Simulation summary

Q: What does CHGNet 0.3.0 (machine-learned potential) give for GeWO₅ [No. 51]?
A: The V/N is 11.4 Å3/atom.

Q: What does MACE-MPA-0 (machine-learned potential) give for hafnium germanate [No. 31]?
A: The bulk elastic modulus is 198 GPa.
As measured, HfGeO4 (I41/a) has a bulk modulus of 242 GPa (high-pressure angle-dispersive powder X-ray diffraction).

Q: What does PBEsol give for Cs2LiInCl6 [R-3m]?
A: The orientationally averaged effective hole mass (harmonic average) is 1.571 m₀.

Q: What does PBE+D3 give for bayerite H₃AlO₃ (biaxial ε∥ = -1%, (100) plane)?
A: The effective mass of electrons is 0.43 m₀.

Task: estimate the PBE result for hafnium zirconate [No. 59] (biaxial ε∥ = +1.6%, (001) plane).
Answer: effective mass of electrons 0.92 m₀

Q: What does PBEsol give for BiRuO₃ [No. 161] (biaxial ε∥ = +1%, (0001) plane)?
A: The relative change in the (0001) interplanar spacing is -1.063 %.

Q: What does PBE+D3(BJ) give for In₉Ga₃Se₆TeS₅ [No. 157] (biaxially strained by -3% in the (0001) plane, cell otherwise fixed)?
A: The average nearest-neighbor distance is 2.538 Å, the minimum first-shell distance around Te is 2.780 Å and the d_max from Te to its first coordination shell is 2.780 Å.

Task: estimate the Stillinger-Weber (force field) result for Zn₁₀SSe₈Te [No. 8] (biaxial ε∥ = -1%, (001) plane).
Answer: strain energy 1.775 meV/atom and average of the two in-plane principal stresses (tension taken as positive) -1.228 GPa

Q: What does PBE0@PBE give for GaAl₂B₃N₆ [No. 8]?
A: The calculated smallest direct gap is 4.191 eV.

Task: estimate the LDA result for CuPt-ordered AlGaAs2 [R3m] (remark: doubtful: it includes the strain energy of another functional's geometry).
Answer: E − E(P-4m2 ordering) -1.235 meV/atom

Task: estimate the PBEsol result for rock-salt LaS [Fm-3m] (at 6 GPa).
Answer: density of electronic states g(E) within roughly 0.2 eV on either side of the Fermi level 0.508 states/eV per atom and average Fermi velocity 7.648 10⁵ m/s

Task: estimate the r²SCAN result for Cd₅S₄Se [No. 8] (biaxially strained by +3% in the (010) plane, cell otherwise fixed).
Answer: orientationally averaged effective hole mass (harmonic average) 0.340 m₀ and average of the two in-plane principal stresses (tension taken as positive) 3.519 GPa

Q: What does rev-vdW-DF2 give for Ge₄Se₃Te [No. 6]?
A: The V/N is 24.7 Å3/atom.

Task: estimate the MACE-MPA-0 (machine-learned potential) result for GaTa [No. 65] (-1.5% uniaxial strain parallel to [010]).
Answer: frequency of the lowest Γ-point optical mode (negative values denote imaginary frequencies) 67.57 cm^-1

Task: estimate the r²SCAN result for tetragonal lanthanum orthovanadate [No. 141] (biaxial ε∥ = +1%, (100) plane).
Answer: effective mass of electrons 1.25 m₀

Q: What does PBEsol give for InGaO3 [Cm]?
A: The a-axis length is 12.52 Å, the b lattice parameter is 3.230 Å, the lattice parameter c is 6.025 Å, the calculated density is 6.417 g/cc, the average nearest-neighbor distance is 1.944 Å and the conventional unit cell angle β is 98.96 deg.

Q: What does r²SCAN give for rutile zinc(II) fluoride?
A: The calculated smallest direct gap is 4.202 eV.
Experimentally, it has a band gap of 7.0 eV.

Task: estimate the r²SCAN result for Co₂Ni₃Si₁₀ [No. 71] (+1.5% uniaxial strain parallel to [100]).
Answer: d_max from Co to its first coordination shell 2.312 Å and average lateral strain -0.412 %

Q: What does PBEsol give for Pt2Al9 [P21/c] (+0.75% biaxial strain in the (001) plane) (remark: doubtful)?
A: The strain energy is 1.407 meV/atom.

Task: estimate the PET-OMat-S (machine-learned potential) result for RuV₂NbO₈ [No. 12] (remark: without LO-TO splitting).
Answer: top zone-centre optical mode 688 cm^-1

Task: estimate the MACE-MPA-0 (machine-learned potential) result for SnGe₃Se₂Te₂ [No. 12].
Answer: frequency of the lowest Γ-point optical mode (negative values denote imaginary frequencies) -66.66 cm^-1

Q: What does LAK give for H₂TaNbS₆ [No. 146]?
A: The density of electronic states g(E) within roughly 0.2 eV on either side of the Fermi level is 0.179 states/eV per atom.

Q: What does PBE give for InGa₂AlP₄ [No. 6] (with the lattice vectors of InGa₂AlAs₄)?
A: The calculated VBM–CBM gap is 0.42 eV.

Q: What does LDA give for VNbSe₄ [No. 65] (biaxial ε∥ = +1%, (001) plane)?
A: The net magnetization is 0.00 Bohr magnetons per atom.

Task: estimate the PBE result for rhombohedral tetraaluminium tricarbide (biaxial ε∥ = +4.5%, (11-20) plane).
Answer: V/N 12.4 Å3/atom
In experiments on unstrained Al4C3 (R-3m), the volume is 11.42 Å³/atom (diffraction).

Task: estimate the PW91 result for HfZr₃O₈ [No. 38].
Answer: calculated smallest direct gap 4.158 eV

Q: What does LAK give for β′-AgZn (biaxial ε∥ = -0.75%, (001) plane)?
A: The density of electronic states g(E) within roughly 0.2 eV on either side of the Fermi level is 0.247 states/eV per atom, the average Fermi velocity is 14.91 10⁵ m/s, the strain energy is 1.149 meV/atom and the average of the two in-plane principal stresses (tension taken as positive) is -1.292 GPa.

Q: What does LDA give for Ag₃In [No. 65] (remark: doubtful)?
A: The density of electronic states g(E) within roughly 0.2 eV on either side of the Fermi level is 0.318 states/eV per atom and the average Fermi velocity is 10.29 10⁵ m/s.

Task: estimate the PBEsol result for C54 TiGe2 [Fddd].
Answer: ΔHf -0.53 eV/atom

Task: estimate the PET-OMat-S (machine-learned potential) result for a free-standing 2D crystal of NbMoS₄ (+1% in-plane biaxial strain).
Answer: strain energy 2.629 meV/atom and average in-plane stress σ2D (+ tensile, − compressive) 1.331 N/m

Q: What does PBE give for Nb₄CP₃ [No. 156] (remark: doubtful: it includes the strain energy of another functional's geometry)?
A: The ΔHf is -0.72 eV/atom.

Q: What does r²SCAN give for NiAs-type PtSn [No. 194] (-1% uniaxial strain parallel to [0001])?
A: The V/N is 20.3 Å3/atom.
Experiment gives unstrained PtSn (P63/mmc) a volume of 19.78 Å³/atom (diffraction).